Fe4ZrP2 (P42/mnm), neutral Fe_Zr, 28-atom cell by r²SCAN => mean outward relaxation of the nearest neighbours around the defect -0.013 Å, maximum displacement of a host atom from its unrelaxed position 0.034 Å
NiCu5 (P-3m1), (10-10) surface, 6.5 Å film by r2SCAN+rVV10 (remark: doubtful: it includes the strain energy of another functional's geometry) => surface energy 2.21 J/m2
Sn5S6Se4 (Cm), Cl_Se (site 3 of 4), 1 in 8 by LDA (remark: doubtful: it includes the strain energy of another functional's geometry) => substitution energy -0.96 eV
zinc blende BeO, Cl_O, 1 in 27 by r²SCAN (remark: doubtful) => total spin magnetic moment of the cell 0.407 μB, maximum local spin moment 0.005 μB
SnAuSb2 (100) (Cmmm), 11.8 Å film by vdW-DF3-opt2 => DOS near E_F (about ±0.2 eV) 0.537 states/eV per atom
Ba3SSe2 (C2/c), Sb_S, 1 in 6 by GGA-PBEsol (remark: doubtful: two programs disagree under PBEsol) => maximum local spin moment 0.503 μB
KH2NiPO5 (100) (Pmn21), 11.0 Å film by HSE => z_max − z_min of the slab's atomic positions 10.36 Å, smallest interatomic separation 0.974 Å
Cs2SrSn2Se4 (C2/m), (010) surface, 8.5 Å film by PBEsol+D3 (remark: doubtful: the cells may differ in a second way, such as a distortion that only some of them made, so their differences needn't come from the stated change) => IP 4.12 eV
AuIn3 (Pmmn) by r²SCAN (remark: doubtful) => DOS near E_F (about ±0.2 eV) 0.405 states/eV per atom
BiNa2Fr, (010)-oriented film, about 8 Å thick (on the ordered crystal's own axes), with Li for the outermost Na by r²SCAN => conduction band minimum below the vacuum level 2.51 eV
Fe3HoBC (P63/mmc) by mBEEF => total magnetic moment per atom 1.15 μ_B/atom
CoPS (100) (Pca21), 5.3 Å film by GGA-PBEsol => calculated band-gap energy 0.00 eV; vs observed: bulk CoPS (pyrite-type derivative, tetragonal): band gap = 0.4 eV (298 K)
In4CdP4Se (11-20) (R3m), 8.4 Å film by HSE => calculated lowest direct band-gap energy E_dir 1.919 eV
Pb2SeTe (C2/m), In_Pb (site 2 of 2), 1 in 18 by HSE => calculated highest occupied to lowest unoccupied eigenvalue gap 0.000 eV
beta-CuCNS (R3m) by HSE => calculated largest gap near E_F 3.557 eV, calculated highest occupied to lowest unoccupied eigenvalue gap 3.557 eV; vs observed: band gap = 3.6 eV (beta, hexagonal (rhombohedral), powder, UV-visible absorption)
SnCdCu2Te4 (I-42m), Ga_Cd, 1 in 4 by HSE => calculated largest gap near E_F 0.306 eV, calculated highest occupied to lowest unoccupied eigenvalue gap 0.000 eV